Sn4NiIr [P4/mmm] | r²SCAN | bulk resistivity at room temperature 12.2 μΩ·cm
AlZn2KS4 [I-42m] | GGA-PBEsol (remark: doubtful) | directionally averaged hole effective mass (harmonic mean) 1.644 m₀
CsY2RbS4 [P-6m2] | PBEsol+SOC | electron effective mass 0.52 m₀
TlYGeBr6 [P312] | r2SCAN+SOC | directionally averaged hole effective mass (harmonic mean) 2.777 m₀
B35 iron germanide | LDA | magnetization M 0.76 μ_B/atom [measured: FeGe (cubic B20, P213): saturation moment per atom = 0.5 μB]
Zr5Co [P4/mmm] | GGA-PBEsol | lowest Γ-point phonon frequency excluding acoustic modes (imaginary reported as negative) 58.93 cm-1
ZnCd2PbSe4 [Pm], (001) in-plane biaxial strain of -1.2% | DD-RSH-CAM | calculated energy band gap 1.70 eV
TeSe3O [P1], -1% biaxial strain in the (010) plane | MACE-MPA-0 (machine-learned potential) (remark: without LO-TO splitting) | highest Γ-point phonon frequency 524 cm-1
RuTi4 [I4/m], keeping the Zr4Ru lattice | r2SCAN+SOC | D(E) averaged from about 0.2 eV below to about 0.2 eV above EF 1.535 states/eV per atom
In2CuCa [Cmcm], pressure: 0.5 GPa | PET-OMat-S (machine-learned potential) (remark: without LO-TO splitting) | highest Γ-point phonon frequency 175 cm-1
SnInPdBa [R3m] | GGA-PBEsol | incompressibility 51 GPa
Mn2HgCd3Te6 [P3m1] | r²SCAN (remark: not the ground state) | electron effective mass 0.07 m₀
HfSi2GeO8 [Cmm2] | LMBJ | electron effective mass 0.47 m₀
AgRb3I2 [Immm] | PET-MAD-S 1.6 (machine-learned potential) | arithmetic mean of the Voigt and Reuss shear moduli 4.79 GPa | Hill-averaged Young's modulus 12.13 GPa | νH 0.266 | speed of sound (longitudinal, polycrystalline) 2.088 km s⁻¹ | polycrystalline shear wave velocity 1.179 km s⁻¹ | θD from the mean sound velocity 106.3 K
Cd4SnSe5 [I-4], +3% biaxial strain parallel to (001), zero out-of-plane strain | GGA-PBEsol (remark: without LO-TO splitting) | highest Γ-point phonon frequency 162 cm-1
MnCd2I2Cl4 [C2/m] | optPBE-vdW | mean atomic volume 30.1 Å³ per atom